DFT results

olivine lithium iron arsenate (Pnma, orthorhombic) was studied in rev-vdW-DF2, where its largest atomic spin magnetic moment equals 3.581 μB. Co1 Li2 O4 Ti1 (P-1, triclinic) was studied in r²SCAN, where its largest atomic spin magnetic moment equals 2.507 μB. In experiments on unstrained MnO (Fm-3m), the ordered moment is 4.79 μB (for Mn). Within r²SCAN, manganese(II) oxide (I-4m2, tetragonal) (+1.5% isotropic strain within the (001) plane) is found to have a largest atomic spin magnetic moment of 4.189 μB. Within r²SCAN, Co1 F5 Rb3 (P4/mbm, tetragonal) is found to have a largest atomic spin magnetic moment of 2.700 μB. Mn2 O9 Sr3 V1 (R-3m, rhombohedral) was studied in r²SCAN, where its largest atomic spin magnetic moment equals 3.240 μB. In the lab, unstrained NiWO4 (P2/c) shows an ordered moment of 2.25 μB (single crystal, for Ni, single-crystal neutron diffraction). NiWO4 (P2/c) (-1.2% uniaxial strain along [001]) was studied in GGA-PBEsol, where its largest atomic spin magnetic moment equals 1.506 μB, its total energy per atom referenced to zero strain equals 1.225 meV atom⁻¹ and its uniaxial tensile stress (negative in compression) equals -2.914 GPa. Within PBE+U, Mg1 Mn1 Se2 (P-4m2, tetragonal) is found to have a largest atomic spin magnetic moment of 4.586 μB. As1 Mn2 Na2 P1 (P4mm, tetragonal) (opposite spins on successive (110) layers) was studied in r²SCAN, where its largest atomic spin magnetic moment equals 3.442 μB.